formula & space group & functional & result & measured \\
\hline
K2O7S2 & #15 & DFT (r2SCAN) & field gradient Vzz (K) 1.30 ×10²¹ V/m²; field gradient's asymmetry (K) 0.87; quadrupole coupling size (K) 1.89 MHz; highest NQR line (K) 1.06 MHz; field gradient Vzz (S) 7.91 ×10²¹ V/m²; field gradient's asymmetry (S) 0.11 & - \\
Ta2RhAu & I4/mmm & DFT (r2SCAN) & interband ε2 (0.5 eV) 35; interband ε2 (0.75 eV) 34; interband ε2 (1 eV) 35; interband ε2 (1.25 eV) 36; interband ε2 (1.5 eV) 40; interband ε2 (2 eV) 25 & - \\
CaY2Ge2 & P4/mbm & DFT (r2SCAN) & nearest neighbours (Ge–Ge) 2.54 Å; nearest neighbours (Ca–Ge) 3.03 Å; nearest neighbours (Y–Ge) 3.08 Å & - \\
C17H12O5 & P21 & hybrid DFT (HSE06) & calculated band gap 3.2 eV & - \\
C18H10Cl8CuF4N2S2 & P-1 & r2SCAN+rVV10 & volume 14 Å³/atom & volume = 14.81 Å³/atom (293 K, diffraction) \\
Al3Au4La2Mg & #115 & DFT (r2SCAN) & nearest neighbours (Au–Al) 2.52 Å; nearest neighbours (Mg–Au) 2.66 Å; nearest neighbours (La–Au) 3.40 Å & - \\
ScHf2Sn2 & P4/mbm & DFT (r2SCAN) & states at Fermi level with spin-orbit coupling 0.77 per eV per atom & - \\
IrTi2V & #131 & DFT (r2SCAN) & field gradient Vzz (Ti) 5.44 ×10²¹ V/m²; field gradient's asymmetry (Ti) 0.17; quadrupole coupling size (Ti) 32.5 MHz; highest NQR line (Ti) 6.94 MHz; field gradient Vzz (V) 1.54 ×10²¹ V/m²; field gradient's asymmetry (V) 0.00 & - \\
Pb3CuGe5O14 & C2/c & DFT (r2SCAN) & magnetisation 0.037 T & - \\
Ta2NiSe7 & C2/m & r2SCAN+rVV10 & shear modulus 23.8 GPa; Young's modulus 59.3 GPa; Poisson ratio 0.25; density 7.48 g/cm³; hydrostatic bulk modulus 32.5 GPa; universal anisotropy index 3.5 & - \\
F2O6P2Ti & #147 & r2SCAN+rVV10 & mean electron effective mass 4.10 m_e & - \\
FeO4Sr2 & #139 & DFT (r2SCAN) & mean spins with what they induce (Fe) 3.8 μB & - \\
Ir4LaSi4Y & #123 & DFT (r2SCAN) & electrons per atom (filled shells, La 5d) 2.3; band centre from the Fermi level (filled shells, La 5d) -3.33 eV; electrons per atom (filled shells, La 4f) 0.2; band centre from the Fermi level (filled shells, La 4f) -2.36 eV; electrons per atom (filled shells, Y 4d) 2.1; band centre from the Fermi level (filled shells, Y 4d) -3.18 eV & - \\
Cs2CuF4 & #64 & DFT (r2SCAN) & site moments (Cu) 0.75 μB & - \\
HfCu2Zn2 & Pmmn & DFT (r2SCAN) & interband ε2 (0.5 eV) 88; interband ε2 (0.75 eV) 44; interband ε2 (1 eV) 30; interband ε2 (1.25 eV) 24; interband ε2 (1.5 eV) 22; interband ε2 (2 eV) 11 & - \\
CaYIrPd & F-43m & DFT (r2SCAN) & nearest neighbours (Ca–Ir) 2.98 Å; nearest neighbours (Ca–Pd) 2.98 Å; nearest neighbours (Y–Ir) 2.98 Å & - \\
Cl9CsMn4 & #88 & r2SCAN+U+rVV10 & electrons per atom (filled shells, Cs 5p) 6.0; band centre from the valence band top (filled shells, Cs 5p) -6.54 eV; electrons per atom (filled shells, Mn 3d) 5.2; band centre from the valence band top (filled shells, Mn 3d) -2.71 eV; electrons per atom (filled shells, Cl 3p) 5.6; band centre from the valence band top (filled shells, Cl 3p) -2.37 eV & - \\
AtClEu & #62 & r2SCAN+rVV10 & field gradient Vzz (Cl) 1.30 ×10²¹ V/m²; field gradient's asymmetry (Cl) 0.75; quadrupole coupling size (Cl) 2.56 MHz; highest NQR line (Cl) 1.39 MHz & - \\
Ni12Al3Ge & P4/mmm & DFT (r2SCAN) & resistivity times mean free path along worst axis 20.1 ×10⁻¹⁶ Ω m²; spin polarisation of current 14 % & - \\
Ni6PdRh & #123 & DFT (r2SCAN) & nearest neighbours (Ni–Ni) 2.53 Å; nearest neighbours (Ni–Rh) 2.53 Å; nearest neighbours (Ni–Pd) 2.54 Å & - \\
Ni2Sn2Y & #129 & DFT (r2SCAN) & density 7.72 g/cm³ & - \\
Ba4BiIr3O12 & #12 & DFT (r2SCAN) & log moment slope with log volume 1.64; hydrostatic bulk modulus 108 GPa & - \\
Ba8HSb5 & #82 & r2SCAN+rVV10 & electrons per atom (filled shells, H 1s) 1.6; band centre from the valence band top (filled shells, H 1s) -2.52 eV & - \\
Mg2IrGa6 & P-3m1 & DFT (r2SCAN) & absorption of a small sphere in water (400 to 700 nm) 12 μm²/μm³; absorption of a small sphere in water (700 to 1350 nm) 3.3 μm²/μm³ & - \\